BiTlKF₆ in Pmmm | GW (G0W0@HSE06) | calculated energy band gap: 4.80 eV
anti-CdCl2-type Cs₂O, (0001)-oriented surface | r²SCAN | IP: 1.65 eV
SnAg₃LaO₅ in P2₁/c | r²SCAN+rVV10 | calculated density: 7.51 g/cm^3 | energy relative to competing phases: 53 meV atom⁻¹ | crystal binding energy relative to isolated atoms: 4.75 eV atom⁻¹
V₄BS₈ in F-43m | r²SCAN | formation energy from the elements: -1.01 eV atom⁻¹
CaSiAs₂S₆ in C2 | r²SCAN+rVV10 | formation energy from the elements: -0.80 eV atom⁻¹
ThAgNTe in P4/nmm | r²SCAN | calculated density: 9.01 g/cm^3 | energy relative to competing phases: -3 meV atom⁻¹ | crystal binding energy relative to isolated atoms: 5.31 eV atom⁻¹
WAlO₃ in R-3 | r²SCAN | formation energy from the elements: -2.43 eV atom⁻¹
Ti₃Sc₂NiN₆ in C2/m | r²SCAN (remark: the magnetic order is undecided) | magnetic moment: 0.07 μB per atom
CoFeSb in F-43m, (110)-oriented surface | r²SCAN | E_vac − EF: 4.44 eV
Nb₂TaLiN₄ in Pbcn, (101)-oriented surface | r²SCAN | IP: 4.03 eV
CoAlB₃O₈H in Fmm2 | r²SCAN | calculated density: 4.15 g/cm^3 | energy relative to competing phases: 27 meV atom⁻¹ | crystal binding energy relative to isolated atoms: 6.01 eV atom⁻¹
Cd₁₇Ag₂₂S₈ in P-4m2 | r²SCAN+rVV10 | magnetic moment: 0.00 μB per atom
Pd₃CoMoP₅ in P2₁ | r²SCAN+rVV10 | volume: 14.8 Å³ per atom
Zn2OTe in P1 | r²SCAN+rVV10 | magnetic moment: 0.00 μB per atom
NbIn₂Zn₂N₅ in C2 | r²SCAN | calculated density: 6.35 g/cm^3 | energy relative to competing phases: 31 meV atom⁻¹ | crystal binding energy relative to isolated atoms: 4.19 eV atom⁻¹
CrCuS₂ in P6₃mc | HSE06 | calculated minimum direct energy gap: 2.22 eV | calculated density: 4.51 g/cm^3 [measured: CrCuS2 (R3m): smallest direct gap = 1.21 eV (nanostructure, UV-vis-NIR absorption)]